compound; symmetry; method; remark; result; measured
CoBr2; P-3m1; optB86b-vdW; -; V/N 23.6 Å^3/atom; -
hexagonal La2O3; P-3m1; vdW-DF2; -; V/N 17.6 Å^3/atom; La2O3 (Ia-3): volume 18.62 Å³/atom (diffraction)
Ti5Sr2Ba3O15; #12; DFT (r2SCAN); -; formation energy -3.43 eV/atom; -
sillenite TiBi12O20; -; BEEF-vdW; -; formation energy -1.41 eV/atom; -
ilmenite-type TiMnO3; -; r²SCAN+D4; -; "a 5.107 Å; c 14.163 Å"; a = 5.138, c = 14.282 Å (ilmenite, powder, 300 K, hexagonal setting, joint x-ray and neutron Rietveld refinement)
schafarzikite (FeSb2O4); -; PBEsol, harmonic, on the crystal relaxed again in that; without LO-TO splitting; top zone-centre optical mode 618 1/cm; highest zone-centre phonon 709 cm⁻¹ (polarised Raman)
long-period superstructure ε-SnCu3; -; hybrid DFT (HSE06); -; V/N 14.4 Å^3/atom; volume 14.29 Å³/atom (293 K, diffraction)
WOCl4; #79; PBE0; -; ω_max(Γ) with LO-TO splitting 970 1/cm; -